Computed values

With hybrid DFT (HSE06), we obtain for Pb₃ZnTaNbO₉ (space group P3m1, #156) a theoretical smallest direct gap of 4.197 eV.
Calculations on Cd₅OTe₄ (space group I4̄m2, #119) (uniaxial [001] strain of -2.4%) with DFT (r2SCAN) yield a lattice constant a of 4.526 Å, a lattice constant c of 29.22 Å, a density of 6.037 g/cm³, a mean distance to the nearest neighbour of 2.670 Å, a shortest distance from Cd to its first shell of neighbours of 2.334 Å and a longest distance from Cd to its first shell of neighbours of 2.815 Å.
With r²SCAN+D3(BJ), we obtain for C₆H₁₆ClIN₂Zn (space group C2/c, #15) a volume of 10.6 Å³/atom. When C6H16ClIN2Zn (C2/c) is measured, the volume is 10.90 Å³/atom (100 K, diffraction).
With r²SCAN+D3(BJ), we obtain for ZrSe₃ (space group Cmcm, #63) (at 1 GPa) a volume of 23.7 Å³/atom. Experiment gives ZrSe3 (P21/m) at ambient pressure a volume of 23.74 Å³/atom (diffraction).
With MACE-MPA-0 (machine-learned potential), we obtain for wurtz-stannite AgCd₂GaS₄ ((001)-plane biaxial strain: -1.5%) an energy relative to the unstrained cell of 3.154 meV/atom and a mean in-plane stress, positive in tension of -1.400 GPa.
With MACE-MPA-0 (machine-learned potential), we obtain for Ba2Al3InO8 (space group P3) (remark: without LO-TO splitting) a highest zone-center phonon of 926 cm-1.
Calculations on AuCl₃ (space group P2₁/c, #14) (uniaxial [100] strain of -1.5%) with r²SCAN+rVV10 yield a theoretical smallest direct gap of 1.633 eV.
Calculations on Ca₂LaSbO₆ (space group P2₁/c, #14) with MACE-MPA-0 (machine-learned potential) yield a volume of 14.4 Å³/atom.
Calculations on C6H8O4 (space group P1) (at 3 GPa) with r²SCAN+D3(BJ) (remark: doubtful: the cell's symmetry or starting geometry may have kept it from a lower structure) yield a volume of 7.6 Å³/atom. When C6H8O4 (P1) at ambient pressure is measured, the volume is 9.21 Å³/atom (293 K, diffraction).
With rVV10, we obtain for C₇H₅Br₂NO₂ (space group P1̄, #2) (+2% [010] uniaxial strain, lateral dimensions fixed) a hole mass (harmonic mean over directions) of 2.942 m_e, an energy relative to the unstrained cell of 0.544 meV/atom and a uniaxial stress, positive in tension of 0.677 GPa.
Calculations on Pd3Pt3Ge8 (space group P2/m) with DFT (r2SCAN) yield a lattice constant a of 6.910 Å, a lattice constant b of 3.947 Å, a lattice constant c of 9.293 Å, a density of 10.05 g/cm³, a mean distance to the nearest neighbour of 2.546 Å and a β of the conventional cell of 104.4 °.
With DFT (PBEsol), we obtain for Li₃CuCl₆ (space group R3, #146) a magnetic moment of 0.20 μB/atom.